{"compound": "SnIn2", "system": "(001) slab, ~7 Å thick ({110} of the parent tetragonal lattice), outermost In replaced by Mg", "method": "GGA-PBEsol", "average DOS within approximately ±0.2 eV of the Fermi level [states/eV per atom]": 0.526}
{"compound": "O3-ScNaO2(11-20) surface", "system": "t_film = 9.4 Å", "method": "GGA-PBEsol", "IP [eV]": 4.58}
{"compound": "SnSSe", "space_group": "P-3m1, No. 164", "system": "Ta dopant on a Sn site (Ta_{Sn}), 12.5% Ta-doped, at a (0001) biaxial strain of -0.8% (ordered structure's axes)", "method": "PBE+D3(BJ)", "remark": "doubtful: the moment doesn't fit the electron count, so bands are partly filled on this k-mesh", "net spin magnetisation per cell [Bohr magnetons]": 0.555, "largest single-site spin moment (m_max) [Bohr magnetons]": 0.158}
{"compound": "ordered Hf0.5Ti0.5S2", "space_group": "P2/m, No. 10", "system": "2D sheet, thickness of 3 layers", "method": "PBE+D3(BJ)", "energy of cleavage [J/m2]": 0.48}
{"compound": "ReSTe", "space_group": "F-43m", "system": "(001) surface, 5.1 Å film", "method": "r2SCAN meta-GGA", "vacuum work function [eV]": 4.88}
{"compound": "epsilon-InSe", "experimental value": "band gap = 1.31 eV (4 K, near-band-edge photoluminescence peak)", "method": "HSE06@PBE", "computed energy band gap [eV]": 0.93}
{"compound": "Pb2Si3C5", "space_group": "C2", "system": "(100) surface, 3.7 Å film", "method": "GGA-PBE", "computed min. direct gap [eV]": 0.502}
{"compound": "GaAlIn2N4", "space_group": "Pm, No. 6", "method": "GGA-PBE", "highest Gamma-point phonon wavenumber of the calculated cell [cm^-1]": 678.1, "excess enthalpy over a mechanical mixture of Pmn21 InGaN2 and Pmn21 InAlN2 [meV/atom]": 1.585}
{"compound": "ordered Ta0.25Nb0.75N(11-20) surface", "space_group": "P-6m2, No. 187", "system": "t_film = 6.0 Å", "method": "GGA-PBE", "surface energy σ [J/m2]": 2.47}
{"compound": "Ge5Si3", "space_group": "P3m1", "method": "HSE06 hybrid DFT", "computed largest spacing between adjacent energy levels near the Fermi level [eV]": 0.961, "computed occupied-unoccupied gap [eV]": 0.961}
{"compound": "CdAu2Ca", "space_group": "Fm-3m, No. 225", "method": "GGA-PBEsol", "average DOS within approximately ±0.2 eV of the Fermi level [states/eV per atom]": 0.378, "Fermi velocity averaged over the Fermi surface [10⁵ m/s]": 9.422}
{"compound": "AlInPAs(010) surface", "space_group": "Cc, No. 9", "system": "t_film = 8.2 Å", "method": "GGA-PBEsol", "average nearest-neighbor distance [Å]": 2.421, "geometric slab thickness excluding atomic radii [Å]": 6.817, "minimum nearest-neighbour distance [Å]": 2.335}